Calculated properties

monoclinic Mn₂Co₂BaO₈ (C2/m, no. 12) / r2SCAN+U / maximum atomic magnetic moment μ_max 2.66 μB / saturation magnetisation μ_0M_s 0.00 T / lowest energy among non-FM spin configurations, referenced to FM -2 meV per magnetic atom
RbBaSnNbO6 (P4/nmm) / DD-r2SCANH with spin-orbit coupling / difference between the lowest direct and fundamental band gaps (E_dir − Eg) in DD-r2SCANH 0.04 eV
orthorhombic AgNa₂Sb (Cmcm, no. 63), temperature: 600, bands: hse06, carriers: electrons, doping: 19 / strained cells' levels (r2SCAN, without spin-orbit coupling) / deformation potential constant E1 for electrons 1.7 eV
rhombohedral V₂CO (R3̄m, no. 166) / DFT (r2SCAN) / ρ 5.82 g/cc / signed distance to the hull of all other phases (positive above) 151 meV atom⁻¹ / cohesive energy per atom 6.28 eV/atom
rock-salt GaN (Fm-3m) / r2SCANh / mean atomic volume 9.3 A^3/atom; vs measured: GaN (P63mc): volume 11.52 Å³/atom (diffraction)
tetragonal SnBeSb₂ (I4̄2d, no. 122) / r2SCAN+rVV10 / theoretical bandgap 0.23 eV
Ga3AlP4 (P-43m) / Boltzmann equation in the hybrid HSE06 / proportion of lattice thermal conductivity due to interband phonon tunnelling at 300 K (Boltzmann transport, HSE06) 0.34 % / ratio of maximum to minimum directional lattice thermal conductivity at 300 K from the Boltzmann transport equation with HSE06 1.00 / HSE06 Boltzmann-transport lattice thermal conductivity κl along the poorest-conducting direction at 300 K 62.15 W/m-K / average phonon linewidth as a percentage of frequency at 300 K from a BTE calculation at the HSE06 level 0.56 % / average lattice thermal conductivity at 300 K (HSE06) 62.1 W/m-K
YInS2 (R-3m), temperature: 600, bands: hse06, carriers: holes, doping: 19 / r2SCAN's bands fitted to HSE06's (with spin-orbit coupling) / Eg of the adopted band structure in HSE06 with spin-orbit interaction 1.50 eV